optB88-vdW run on PbGe3Se4 in #6 finished: hole mass (harmonic mean over directions) = 0.655 m_e
PET-OMAD-S (machine-learned potential) run on MnP-type nickel monosilicide in #62, at 1.5 gigapascals finished: volume = 11.7 Å³ per atom [experimental value: NiSi (Pnma) at ambient pressure: volume = 12.09 Å³/atom (diffraction)]
PET-MAD-S 1.6 (machine-learned potential) run on Ti4MoC5 in R-3m finished: volume = 10.2 Å³ per atom
DFT (PBEsol) run on VTa3O10 in #8 (remark: doubtful) finished: hole mass (harmonic mean over directions) = 1.743 m_e
DFT (PBE) run on Tl3Al in P4/mmm finished: formation energy = 0.14 eV per atom
vdW-DF-cx run on Pt3CoGeSi3 in #6 finished: volume = 14.6 Å³ per atom
CHGNet 0.3.0 (machine-learned potential) run on InAlGa3Sb5 in Pm, +2% uniaxial strain along [001] finished: energy relative to the unstrained cell = 0.489 meV/atom, uniaxial stress, positive in tension = 0.315 GPa
EAM (force field) run on titanium trialuminide (TiAl3) in #25 finished: elastic Debye temperature = 476.2 K [experimental value: TiAl3 (I4/mmm): Debye temperature = 681 K (single crystal, 295 K, from elastic constants, ultrasonic velocities)]
SevenNet-0 (machine-learned potential) run on Sn2NiCo in #51 (remark: without LO-TO splitting) finished: highest zone-center phonon frequency = 214 cm⁻¹
PET-OMat-S (machine-learned potential) run on Ti2Hf in #12, uniaxially strained by -2.4% along [001] finished: energy relative to the unstrained cell = 4.255 meV/atom, uniaxial stress, positive in tension = -2.787 GPa
PBE+D3(BJ) run on ordered Rb0.6Na0.4Br in #139 finished: mean electron effective mass = 0.37 electron masses
DFT (LDA) run on Ga3P2As in #44 finished: density = 4.694 g/cm³, mean distance to the nearest neighbour = 2.349 Å, lattice constant a = 3.867 Å, lattice constant b = 11.59 Å, lattice constant c = 5.461 Å, mean distance from the Ga site to its 4 nearest neighbours = 2.367 Å